[r2SCAN+rVV10] GaSn3As5 [#160]: average volume per atom = 26 A^3/atom
[r2SCAN+U] AuHf2O5 [#14]: average volume per atom = 13 A^3/atom
[r2SCAN meta-GGA] Sr2InAlO5 [#62]: average volume per atom = 14 A^3/atom
[r2SCAN+U] manganous oxide [#29]: average volume per atom = 14 A^3/atom; vs experiment: MnO (Fm-3m): volume 10.99 Å³/atom (diffraction)
[r2SCAN+U] BaCo2GeO6 [#2]: average volume per atom = 13 A^3/atom
[r2SCANh] Li5GaS4 [P3121]: average volume per atom = 17 A^3/atom
[r2SCAN meta-GGA] Mn3Si [Pm-3n]: average volume per atom = 13 A^3/atom; vs experiment: Mn3Si (Fm-3m): volume 11.71 Å³/atom (diffraction)
[r2SCAN+rVV10] CdIn2SnSb4 [#17]: average volume per atom = 35 A^3/atom
[r2SCAN+rVV10] CrHfTiO7 [R-3]: average volume per atom = 13 A^3/atom
[r2SCAN meta-GGA] Zr3Ag2B4 [R-3m]: average volume per atom = 14 A^3/atom
[r2SCAN meta-GGA] CaAgCu2Co2Ge2O12 [Pnnn]: average volume per atom = 9 A^3/atom
[r2SCAN meta-GGA] Cu5AlO4 [#166]: average volume per atom = 11 A^3/atom
[r2SCAN+rVV10] dialuminum tritelluride [#9], nonmagnetic calculation: average volume per atom = 32 A^3/atom
[r2SCAN+U] Ni3ZrO5 [#63]: average volume per atom = 10 A^3/atom
[r2SCAN+U] FeOsO4 [#12]: average volume per atom = 11 A^3/atom
[r2SCAN meta-GGA] MnGeSi2N5 [P21/m]: average volume per atom = 11 A^3/atom